{"formula": "tetragonal Rh3W2Zn", "sg": "P4/mmm", "xc": "HSE06", "calculated energy gap [eV]": 0.00}
{"formula": "tetragonal Cd2OS", "sg": "I-42d", "xc": "DSH", "calculated energy gap [eV]": 1.69}
{"formula": "Ba3SiSe5", "sg": "I4/mcm", "xc": "M06-2X", "calculated energy gap [eV]": 4.61, "experiment": "Ba3SiSe5 (orthorhombic, Pnma): band gap 2.58 eV"}
{"formula": "orthorhombic AsBi4GaIn4", "sg": "Imm2", "case": "in the In4GaAsSb4 lattice", "xc": "r2SCAN+D3(BJ)", "calculated energy gap [eV]": 0.00}
{"formula": "orthorhombic Pt5Tl", "sg": "Cmmm", "xc": "GAM", "calculated energy gap [eV]": 0.00}
{"formula": "trigonal BaF6VZn", "sg": "P312", "xc": "ωB97X", "calculated energy gap [eV]": 7.54}
{"formula": "triclinic AlBaGaO4", "sg": "P1", "xc": "HSE06", "calculated energy gap [eV]": 5.46}
{"formula": "orthorhombic Ga2SrTe4", "sg": "Cccm", "xc": "DD-PBE0", "calculated energy gap [eV]": 1.11, "experiment": "Ga2SrTe4 (I4/mcm): band gap 0.93 eV (powder, 295 K, diffuse reflectance)"}
{"formula": "orthorhombic F3Li2Rb", "sg": "Immm", "xc": "optB86b-vdW", "calculated energy gap [eV]": 7.33}
{"formula": "monoclinic O2Zr", "sg": "C2/m", "xc": "HSE06", "calculated energy gap [eV]": 6.03, "experiment": "O2Zr (phase not stated): band gap 5.6 eV (nominal reported gap)"}
{"formula": "monoclinic CdCsO4RbZn2", "sg": "Cm", "xc": "HSE06", "calculated energy gap [eV]": 2.68}
{"formula": "trigonal ordered Cd0.5Hg0.5Se0.25Te0.75", "sg": "P3m1", "xc": "rSCAN", "calculated energy gap [eV]": 0.00}
{"formula": "monoclinic N2OTiZr", "sg": "C2/m", "xc": "r2SCAN", "calculated energy gap [eV]": 0.90}
{"formula": "rhombohedral ordered MgSn0.5Ge0.5O3", "sg": "R3", "xc": "PBEsol", "calculated energy gap [eV]": 3.17}
{"formula": "tetragonal GdNSn", "sg": "P4/nmm", "xc": "MS-PBEl", "calculated energy gap [eV]": 0.00}
{"formula": "tetragonal CaGeN", "sg": "P4/nmm", "case": "[001] axis strained by +3%, remaining dimensions unchanged", "xc": "HSE06", "calculated energy gap [eV]": 0.00}
{"formula": "Cd2TaAlB8", "sg": "P6/mmm", "case": "on the lattice of Mg2TaAlB8", "xc": "LDA (VWN)", "calculated energy gap [eV]": 0.00}
{"formula": "orthorhombic AsCaPd2Si", "sg": "Fmm2", "xc": "PBEsol+DMFT", "calculated energy gap [eV]": 0.00}
{"formula": "VRuCoSi3", "sg": "R3m", "case": "at 6 GPa", "xc": "r2SCAN", "calculated energy gap [eV]": 0.00}
{"formula": "tetragonal AuSn", "sg": "I4/mmm", "xc": "vdW-DF3-opt2", "calculated energy gap [eV]": 0.00, "experiment": "AuSn (B8_1, P63/mmc): band gap 0 eV (a metal, no gap)"}
{"formula": "monoclinic AsBBaS4", "sg": "C2/m", "xc": "HSE06", "calculated energy gap [eV]": 3.18}
{"formula": "trigonal Al2Au2MgSr", "sg": "P-3m1", "xc": "HSE06", "calculated energy gap [eV]": 0.00}
{"formula": "orthorhombic AuTaTi2", "sg": "Ama2", "xc": "HSE06", "calculated energy gap [eV]": 0.00}
{"formula": "monoclinic Hf2O7Sc2", "sg": "C2/m", "xc": "GW (G₀W₀@r2SCAN)", "calculated energy gap [eV]": 6.25}